DFT results

Task: estimate the DFT (PBE) result for LaCuZr2O6 (P4/mmm) (remark: without LO-TO splitting).
Answer: maximum zone-center phonon frequency (no LO-TO splitting) 726 cm^-1

Task: estimate the DFT (PBE) result for orthorhombic Ca2ZnO3 (No. 71) (+2.4% equibiaxial strain in (001)).
Answer: V/N 13.3 Å³ per atom

Q: What does DFT (PBEsol) give for trigonal ordered Sn0.25Si0.75C (No. 156) (-3% equibiaxial strain in (0001))?
A: The energy difference ΔE with respect to the unstrained lattice is 34.28 meV atom⁻¹ and the mean in-plane stress σ∥ (positive = tensile) is -16.61 GPa.

Q: What does DFT (PBEsol) give for orthorhombic ScCoSi (No. 62) (under uniaxial strain of -2.25% in the [100] direction)?
A: The cell length a is 6.245 Å, the unit-cell edge length b is 3.959 Å, the c lattice constant is 6.815 Å, the density is 5.202 g cm⁻³, the mean distance to the closest neighbouring atom is 2.419 Å and the shortest Sc–neighbor distance in the first coordination shell is 2.683 Å.
Measurements on ScCoSi (Pnma) find a = 6.401 Å (powder, Guinier X-ray diffraction, on the paper's own axes).

Q: What does DFT (PBEsol) give for trigonal ordered Si0.5Sn0.5 (No. 164)?
A: The electronic density of states near the Fermi level (within about 0.4 eV) is 0.152 states/eV per atom.

Q: What does DFT (PBE) give for monoclinic WGeSi (No. 6) (-2% equibiaxial strain in (001))?
A: The distance from germanium to the furthest atom in its first coordination sphere is 2.765 Å and the strain perpendicular to the (001) plane is 0.827 %.

Q: What does AM05 give for tetragonal Sr2SnZrS2O4 (No. 87)?
A: The conduction-band effective mass is 0.36 m_0.

Q: What does EAM (force field) give for trigonal Pt2Al3 (No. 164)?
A: The V/N is 16.4 Å³ per atom.

Task: estimate the DFT (PBE) result for orthorhombic FePtPdNi (No. 47) (+2% equibiaxial strain in (001)).
Answer: electronic density of states near the Fermi level (within about 0.2 eV) 0.891 states/eV per atom, mean Fermi velocity ⟨vF⟩ 2.870 10⁵ m/s, degree of spin polarisation around EF -58.33 %, maximum local spin moment 3.203 μB, energy difference ΔE with respect to the unstrained lattice 7.755 meV atom⁻¹ and mean in-plane stress σ∥ (positive = tensile) 4.381 GPa

Task: estimate the DFT (PBEsol) result for ZrS2 (Pca21) (+1.5% uniaxial strain along [100]).
Answer: min. optical phonon freq. at Γ (imag. as negative) 84.71 cm^-1

Q: What does PET-MAD-S 1.6 (machine-learned potential) give for a sheet of Pt2Se3S?
A: The formation energy from the elements is -0.44 eV atom⁻¹.

Task: estimate the HSE06 hybrid DFT result for cubic barium titanate (relaxed from Pm-3m).
Answer: theoretical E_gap 3.15 eV
As measured, it has a band gap of 3.41 eV (thermal gap from high-temperature equilibrium conductivity (above 600 C), conductivity minimum vs PO2).